PdK2C2 (P-3m1) (-1.2% uniaxial strain along [0001]) was studied in rSCAN, where its strain energy equals 3.056 meV per atom and its applied uniaxial stress (σ > 0 for tension) equals -3.303 GPa. Within MACE-MPA-0 (machine-learned potential), Y2LaN3 (P-3m1) is found to have an incompressibility of 142 GPa. Within GGA-PBEsol, an isolated sheet of PtHfSeSTe2 (on the lattice of HfZrSeSTe2) is found to have an average distance from each atom to its closest neighbor of 2.576 Å, a height difference Δz between the highest and lowest atoms of 3.588 Å and an average Pt-site bond length (6 nearest neighbors) of 2.565 Å. Mn3Fe8Co (R32) (-2.25% uniaxial strain along [1-100]) was studied in GGA-PBEsol, where its unit-cell edge length c equals 23.25 Å, its crystal density equals 9.468 g cm⁻³, its average distance from each atom to its closest neighbor equals 2.378 Å, its shortest Co–neighbor distance in the first coordination shell equals 2.382 Å, its distance from cobalt to the furthest atom in its first coordination sphere equals 2.435 Å and its mean transverse strain ε_trans equals 0.557 %. Within r²SCAN, MgCdAl4O8 (F-43m) is found to have an average electron effective mass of 0.37 m₀. InBiS2 (P-6m2) was studied in GGA-PBE (remark: doubtful: it includes the strain energy of another functional's geometry), where its formation energy equals -0.1 eV per atom. Experiment gives unstrained HgAgAsS3 (Cc) a volume of 21.86 Å³/atom (diffraction). laffittite (HgAgAsS3) (-3% biaxial strain in the (001) plane) was studied in GGA-PBEsol, where its volume per atom equals 21 Å³ per atom. Within MACE-MPA-0 (machine-learned potential), MnFeNi6 (Cmmm) (+3% biaxial strain in the (001) plane) is found to have a strain energy of 15.35 meV per atom and an average in-plane stress (tensile positive) of 6.629 GPa. In experiments on unstrained BaO (NaCl type, Fm-3m), the smallest direct gap is 3.98 eV (single crystal, 2 K, direct gap at X point). Within LDA, NiAs-type BaO (P63/mmc) (+1% biaxial strain in the (0001) plane, other dimensions held) is found to have a theoretical Eg (direct) of 2.430 eV. Cd4Se3Te (P3m1) (+1.5% uniaxial strain along [0001]) was studied in r²SCAN, where its lowest ω_opt(Γ) (< 0 if imaginary) equals 25.18 1/cm. NiSi (Pmmn) (+1.2% uniaxial strain along [010]) was studied in LDA, where its mean density of states in a window of roughly ±0.2 eV centred on EF equals 0.265 states/eV per atom, its Fermi-surface average of vF equals 5.870 10⁵ m/s, its strain energy equals 0.496 meV per atom and its applied uniaxial stress (σ > 0 for tension) equals 0.749 GPa. ordered Ge0.5Si0.5O2 (I-4) was studied in revPBE, where its average electron effective mass equals 0.59 m₀. Within HSE06@PBE, SnZrSrBaO6 (F-43m) is found to have a theoretical Eg (direct) of 6.120 eV. Within GGA-PBEsol, scheelite-type ZrGeO4 (+0.75% uniaxial strain along [001]) (remark: doubtful) is found to have a hole effective mass (harmonic mean over directions) of 1.450 m₀. Hf2PbCaO6 (Amm2) was studied in MACE-MPA-0 (machine-learned potential), where its volume per atom equals 14 Å³ per atom. Experiment gives unstrained YNi5 (P6/mmm) a volume of 13.58 Å³/atom (diffraction). Within GGA-PBEsol, YNi5 (P6/mmm) (+3% biaxial strain in the (0001) plane) is found to have a volume per atom of 14 Å³ per atom. Within optB88-vdW, ordered PtS0.5Se1.5 (Pm) (remark: doubtful: it relaxed to a cell whose proportions differ from the given one's by over 8%) is found to have a mean density of states in a window of roughly ±0.4 eV centred on EF of 0.181 states/eV per atom. Within GGA-PBEsol, ordered AlAs0.5Sb0.5 (R3m) (+1.6% biaxial strain in the (10-10) plane) is found to have a volume per atom of 27 Å³ per atom. ordered Na0.25Rb0.75H (Pmmm) was studied in PET-OMat-S (machine-learned potential) (remark: without LO-TO splitting), where its highest optical phonon frequency at Γ equals 792 1/cm. Within GGA-PBEsol, B2NP (R3m) is found to have a lowest ω_opt(Γ) (< 0 if imaginary) of 289.4 1/cm. Within PBE+D3(BJ), VGaTe4 (P2/m) (-1% uniaxial strain along [001]) is found to have a mean density of states in a window of roughly ±0.4 eV centred on EF of 0.599 states/eV per atom and a largest local magnetic moment (spin contribution) of 1.137 Bohr magnetons. Within GGA-PBEsol, ordered Zr0.75Ti0.25O2 (Amm2) is found to have a theoretical Eg (direct) of 2.823 eV. ReO3-type WO3 (-1% uniaxial strain along [110]) was studied in GGA-PBEsol (remark: doubtful), where its lowest ω_opt(Γ) (< 0 if imaginary) equals -299.2 1/cm. Within GGA-PBE, SnZrPb2O6 (P4/mmm) is found to have a hole effective mass (harmonic mean over directions) of 1.724 m₀. Within PBE0, SnSSe (Cc) (-1.6% uniaxial strain along [010]) is found to have a theoretical Eg (direct) of 3.161 eV. In the lab, HfH2 (I4/mmm) shows a volume of 8.77 Å³/atom (diffraction). epsilon-HfH2 (I4/mmm) was studied in GGA-PBEsol, where its volume per atom equals 8 Å³ per atom. Within GGA-PBE, an isolated sheet of Hf3Se5Te is found to have a conduction band minimum below the vacuum level of 4.9 eV. Within TPSS, Ru6LuYC4 (P6/mmm) is found to have a mean density of states in a window of roughly ±0.4 eV centred on EF of 0.443 states/eV per atom. Within PET-MAD-S 1.6 (machine-learned potential), Cd2PbSSe2 (P-3m1) is found to have an elastic stiffness coefficient c44 of 30.15 GPa, a ν (Hill average) of 0.317, a speed of sound (longitudinal, polycrystalline) of 3.687 km/s, a transverse sound velocity vt of the polycrystalline aggregate of 1.908 km/s and a θD^el of 220.5 K. GaBNP (P3m1) (at 5 GPa) was studied in GW (G₀W₀@PBE), where its theoretical VBM–CBM gap equals 1.5 eV. Sn3Ga (Fm-3m) (at 3 GPa) was studied in GGA-PBEsol, where its mean density of states in a window of roughly ±0.2 eV centred on EF equals 0.578 states/eV per atom. Cu3AgPt2 (Pm) was studied in LDA, where its mean density of states in a window of roughly ±0.2 eV centred on EF equals 0.357 states/eV per atom.